First-principles data

| crystal | symmetry | case | lab value | theory | result |
|---|---|---|---|---|---|
| NaSbF₆ | Fm3̄m, cubic | ε = +3% along [111], all other strain components zero | - | r2SCAN | theoretical bandgap energy 6.06 eV |
| Ca3BN3 | P4/mmm | -1.2% biaxial strain in the (001) plane | - | SevenNet-l3i5 (machine-learned potential) | strain energy 2.013 meV per atom; mean in-plane stress σ∥ (positive = tensile) -1.827 GPa |
| AlAs | - | ε = -3% along [111], all other strain components zero | - | PBE | direction-averaged hole mass mh (harmonic mean) 0.240 m₀; strain energy 9.345 meV per atom; σ (uniaxial, tension positive) -4.250 GPa |
| WTaCuAl₅ | P4/mmm, tetragonal | - | - | EAM (force field) | elastic stiffness constant C11 125.6 GPa; elastic stiffness constant C12 148.9 GPa; elastic stiffness constant C13 102.8 GPa; elastic stiffness constant C33 133.7 GPa; elastic stiffness constant C44 44.24 GPa |
| YRu2Si2 | Fmmm | - | - | LAK | D(E) averaged from about 0.4 eV below to about 0.4 eV above EF 0.459 states/eV per atom |
| Ta | Im-3m | - | volume = 18.06 Å³/atom (diffraction) | SCAN | mean atomic volume 17.6 Å³ per atom |
| α-Ti | - | -3.6% biaxial strain parallel to (0001) | unstrained Ti (P63/mmc): volume = 17.64 Å³/atom (diffraction) | GFN1-xTB (tight binding) | mean atomic volume 17.6 Å³ per atom |
| full-Heusler ScNi₂Sn | - | - | - | SCAN | heat of formation -0.59 eV atom⁻¹ |